Simulation summary

With SevenNet-0+D3(BJ) (machine-learned potential), we obtain for M'-type YbTaO4 a volume per atom of 12 Å³ per atom. When YbTaO4 (P2/c) is measured, the volume is 11.96 Å³/atom (diffraction).
Calculations on BaTeO4 (#14) with HSE yield a cell parameter a of 5.968 angstrom, a b-axis lattice constant of 5.062 angstrom, a lattice parameter c of 14.81 angstrom, a theoretical density of 5.309 g/cc, a mean nearest-neighbor separation of 2.017 angstrom and an angle between the a and c axes of the conventional cell of 113.2 °. Experiment gives BaTeO4 (P21/c) a = 5.908, b = 5.019 Å (single crystal, 295 K, single-crystal X-ray diffraction, on the paper's own axes).
Calculations on the (010) surface of strontium zirconium palladium telluride (SrZrPdTe3) (#11) (slab thickness = 8.2 Å) with r²SCAN yield a γ_surf of 0.6 J m-2.
Calculations on Cu_Ag in intermetallic Cs4Au3Ag (#25) (1 in every 4 substituted) with GGA-PBEsol yield a substitution energy of 0.5 eV.
Calculations on Cd4SeS2Te (#8) with PET-OMAD-S+D3(BJ) (machine-learned potential) yield an isotropic shear modulus μ (Hill approximation) of 14.11 GPa, an aggregate Young's modulus Y (VRH) of 39.02 GPa, a Γ-point frequency of the computational cell's topmost phonon branch of 279.2 1/cm, an E_mix (ref. Cd4Se3Te and Cd4S3Te, both Cm) of 0.405 meV atom⁻¹, a Poisson's ratio (Hill) of 0.383 and a polycrystalline longitudinal sound velocity of 3.654 km s⁻¹.
With r²SCAN, we obtain for an intermetallic NbAu2(001) slab (#63) (slab thickness = 4.8 Å) a mean nearest-neighbor separation of 2.733 angstrom, a film thickness t from the outermost nuclear positions of 2.662 angstrom and a shortest nearest-neighbor distance of 2.488 angstrom.
Calculations on Ru_Zn in LiNbO3-type ZnSnO3 (#161) (1 in every 8 substituted) with GGA-PBEsol (remark: doubtful: the moment doesn't fit the electron count, so bands are partly filled on this k-mesh) yield a theoretical largest eigenvalue gap in the neighborhood of the Fermi level of 1.222 eV and a theoretical ε(lowest unoccupied) − ε(highest occupied) of 0.000 eV. In experiments on undoped ZnSnO3 (R3c), the band gap is 3.4 eV.
Calculations on F_O (site 2 of 3) in ruthenium oxide (Ru2O5) (#15) (1 in every 20 substituted) with BLYP yield an average DOS within approximately ±0.4 eV of the Fermi level of 0.640 states/eV per atom.
With RPA@r2SCAN, we obtain for AsP2S6 (#162) an E_mix (ref. AsS2 and PS2, both P-3m1) of -12.41 meV atom⁻¹.
With HSE06+D3(BJ), we obtain for HfSn2S2Te3Se (P1) (remark: doubtful: it relaxed to a cell whose proportions differ from the given one's by over 8%) a theoretical VBM–CBM gap of 0.0 eV.
With GGA-PBEsol, we obtain for intermetallic Nb6Mn5Ru (#71) (remark: doubtful: the average over energy may be far from the value at the Fermi level itself, and can even change the other way) an average DOS within approximately ±0.4 eV of the Fermi level of 0.687 states/eV per atom.
Calculations on N_O (site 4 of 5) in Na2H4NiSe2O10 (#2) (1 in every 20 substituted) with GGA-PBEsol yield a total spin magnetic moment of the cell of 5 μB and a maximum local spin moment of 1.658 μB.
With r²SCAN, we obtain for Ba2AuSi (R3m) an average DOS within approximately ±0.4 eV of the Fermi level of 0.621 states/eV per atom.
Calculations on the (110) surface of barium hafnium selenide (BaHfSe3) (#63) (slab thickness = 10.0 Å) with r²SCAN yield an electron affinity of 3.6 eV.
With HLE16, we obtain for the (001) surface of rubidium manganese bromide (Rb3Mn2Br7) (#139) (slab thickness = 13.6 Å) (remark: not the ground state) a maximum local spin moment of 4.648 μB.
With MVS, we obtain for neutral H_i in calcium indium gallium nitride (Ca2InGaN2) (#99) (24-atom host supercell) (remark: doubtful) an average DOS within approximately ±0.4 eV of the Fermi level of 0.088 states/eV per atom.